DFT results

Ba₂RuTaO₆ (Fm3̄m, cubic) by r2SCAN+rVV10 => volume 13.2 Å^3/atom
SrTa2O6 (P4/mmm) by MACE-MPA-0 (machine-learned potential) => volume 14.1 Å^3/atom [expt.: SrTa2O6 (Pnma): volume 13.12 Å³/atom (diffraction)]
BeCdO₂ (I4̄2d, tetragonal), at 12 GPa by PBEsol+D3(BJ)-ATM (remark: without LO-TO splitting) => top zone-centre optical mode 819 cm^-1
Na₃Ba₂CaP₂Sb (Amm2, orthorhombic) by AM05 => mh* (harmonic average over directions) 0.388 m_e, formation energy referenced to the P6̄2m phases of Na₃Ba₃P₂Sb and Na₃Ca₃P₂Sb 7.230 meV per atom
Li3Ag3Sb2O8 (R3) by DFT (PBEsol) (remark: doubtful: the cell and its end members may not have kept one structure) => formation energy referenced to the P4̄3n phases of Ag₃SbO₄ and Li₃SbO₄ 25.67 meV per atom
MgZrN₂ (I4₁/amd, tetragonal), -1% biaxial strain in the (001) plane by PET-MAD-S 1.6 (machine-learned potential) => volume 11.3 Å^3/atom
Sc3LiAl2 (P4/mmm) by HSE06 hybrid DFT => lowest zone-center optical phonon frequency (negative if imaginary) 117.9 cm^-1
HfTi₂C₂N (P3m1, trigonal) by PET-OMat-S (machine-learned potential) => G_Hill 169.3 GPa, Hill-averaged Young's modulus 413.4 GPa, elastic constant C11 471.2 GPa, elastic constant C12 138.7 GPa, elastic constant C13 135.0 GPa, elastic constant C33 462.2 GPa